Simulation summary

formula & symmetry & case & method & computed band gap [eV] & experiment \\
\hline
orthorhombic Ru1 Si1 & Pnma, No. 62 & at the lattice parameters of PtSi & HSE & 0.00 & unstrained Ru1 Si1 (P213): band gap = 0.26 eV (electrical transport) \\